First-principles data

- raspite (lead tungstate): an optimally tuned hybrid with spin-orbit coupling calculated band gap 4.2 eV; vs experiment: optical gap 3.75 eV (6 K, exciton band from reflectance with Kramers-Kronig analysis)
- thallium oxyfluoride (P6_3mc): HSE06 hybrid DFT calculated band gap 1.5 eV
- SrSiTeO6 (P-31c): HSE06 hybrid DFT calculated band gap 5.5 eV
- barium zirconium selenide (R-3): HSE06 hybrid DFT calculated band gap 2.6 eV
- SrPbHgWO6 (R3): DD-r²SCANH with spin-orbit coupling calculated band gap 3.4 eV
- MnS (Pbcm): r2SCAN meta-GGA calculated band gap 1.8 eV
- hexagonal LiBH4 (P63mc): HSE06 hybrid DFT calculated band gap 8.1 eV
- Pb2O(TeO3) (C2/m): DD-r²SCANH with spin-orbit coupling calculated band gap 3.9 eV
- Li2ZnGeSe4 (I-4): HSE06 hybrid DFT calculated band gap 2.9 eV; vs experiment: Li2ZnGeSe4 (Pc): band gap 2.5 eV (powder, diffuse reflectance)
- KMo4O12 (C2/m), non-spin-polarized: r²SCAN+rVV10 calculated band gap 0.0 eV
- Ba4NI4Cl (I222): HSE06 hybrid DFT calculated band gap 2.7 eV
- LuF3 (Pnma): r2SCAN meta-GGA calculated band gap 8.3 eV